Computed values

Crystal & Symmetry & Theory & Result & observed \\
\hline
monoclinic BiCdO₂Cl & P2₁/m, no. 11 & r²SCAN & average volume per atom 19.6 Å³ per atom & volume = 18.65 Å³/atom (293 K, diffraction) \\
hexagonal La₃TiSb₅ & P6₃/mcm, no. 193 & r²SCAN & theoretical density 7.05 g cm⁻³; decomposition energy (negative if stable) -5 meV atom⁻¹; E_coh per atom 4.41 eV per atom; density of states at the Fermi level 0.31 per eV per atom & - \\